Simulation summary

In2GaAlN4 (Pm), -1% uniaxial strain along [010]
functional: HSE06@PBE
calculated E$_{gap}$: 1.70 eV

Ca$_2$PI (No. 166), +2.4% uniaxial strain along [11-20]
functional: WC
reciprocal of the direction-averaged inverse hole effective mass: 0.674 m₀

Cr$_3$GaB$_4$ (No. 47), +2.4% biaxial strain in the (001) plane
functional: DFT (PBEsol)
DOS within ~0.2 eV of E$_F$: 0.585 states/eV per atom
strain energy per atom: 15.27 meV per atom
mean in-plane normal stress in the tension-positive convention: 11.91 GPa

CoF2 (P42/mnm)
functional: DFT (PBEsol)
θ$_D$^el: 324.2 K
measured: Debye temperature 422.5 K (rutile, 298 K, from elastic constants, from Hill average sound velocities at room temperature, ultrasonic pulse)

L12 ScAl3 (Pm-3m), -0.75% biaxial strain in the (001) plane
functional: PET-OMat-S (machine-learned potential)
lowest ω$_{opt}$(Γ) (< 0 if imaginary): 227.3 cm⁻¹

PtCoCuAl (No. 47), at 9 GPa
functional: DFT (PBEsol)
net magnetic moment μ: 0.19 μB/atom

LaCeLi$_2$Sn$_2$ (No. 187), on the lattice of LaCeCu2Sn2
functional: DFT (PBEsol)
mean nearest-neighbour (NN) spacing: 2.822 angstrom
mean Li-site bond distance (CN = 3): 2.613 angstrom

BaSrTi2O6 (Amm2), -0.75% uniaxial strain along [001]
functional: DFT-LDA
average electron effective mass: 0.59 m₀

lanthanum titanium trioxide (LaTiO$_3$) (No. 156)
functional: DFT (PBEsol)
DOS within ~0.2 eV of E$_F$: 0.512 states/eV per atom
degree of spin polarisation around E$_F$: 91.16 %
maximum spin magnetic moment on a single atom: 0.822 μ_B
measured: LaTiO3 (orthorhombically distorted perovskite, Pnma): ordered moment 0.46 μB (for Ti, neutron scattering)

BaPbTiO$_4$ (No. 107)
functional: PBE+U
reciprocal of the direction-averaged inverse hole effective mass: 0.818 m₀

TiSiC$_2$ (No. 186)
functional: MACE-MPA-0 (machine-learned potential)
formation energy per atom: -0.07 eV/atom

FeHg$_2$Ga (No. 136)
functional: DFT (PBE)
formation energy per atom: 0.13 eV/atom

SnSiO4 (Pmma)
functional: PBE0@PBE
calculated E$_{gap}$: 5.01 eV

BaSb2 (P21/m), +3% uniaxial strain along [010]
functional: DFT (PBE)
V/N: 36.8 Å³ per atom

4H-SiC (P63mc), +3% uniaxial strain along [0001], other dimensions held
functional: GFN1-xTB (tight binding)
calculated E$_{gap}$: 2.31 eV
measured: unstrained SiC (4H, P63mc): band gap 3.25 eV (indirect)

GeTi$_2$O$_6$ (No. 5)
functional: DFT (PBE)
remark: doubtful
average electron effective mass: 1.79 m₀

TaNbMo$_2$ (No. 44)
functional: DFT (PBEsol)
ρ$_{calc}$: 11.83 g/cm³
mean nearest-neighbour (NN) spacing: 2.735 angstrom
cell parameter a: 3.194 angstrom
b lattice parameter: 4.488 angstrom
lattice parameter c: 9.124 angstrom
mean Ta-site bond distance (CN = 14): 2.955 angstrom

Pt$_{10}$In$_2$CS (No. 47)
functional: SevenNet-l3i5 (machine-learned potential)
V/N: 15.8 Å³ per atom

SnSi$_3$ (No. 115), +1.5% uniaxial strain along [110]
functional: DFT (PBE)
V/N: 24.0 Å³ per atom

PZT 50/50 (Pb$_2$ZrTiO$_6$) (No. 99)
functional: DFT-LDA
remark: without LO-TO splitting
highest optical phonon frequency at Γ: 794 cm⁻¹

SnSiGe$_2$ (No. 122), +2% uniaxial strain along [001], other dimensions held
functional: DFT (PBE)
strain energy per atom: 2.828 meV per atom
axial stress under uniaxial loading (tensile positive): 1.845 GPa

AuNaTe$_4$ (No. 13)
functional: PBE+D3
remark: doubtful: the gap is so narrow that the bands may be inverted
reciprocal of the direction-averaged inverse hole effective mass: 0.310 m₀

Cd2HgS3 (P3m1)
functional: Stillinger-Weber (force field)
G$_{Hill}$: 35.15 GPa
modulus of elasticity (Hill average): 89.03 GPa
elastic modulus C$_{11}$: 113.6 GPa
elastic modulus C$_{12}$: 39.61 GPa
elastic modulus C$_{13}$: 36.77 GPa
elastic modulus C$_{33}$: 117.9 GPa

NbSnS3Se (P3m1)
functional: PBE+D3(BJ)
product of resistivity and electron mean free path along the c direction: 69.37 10⁻¹⁶ Ω m²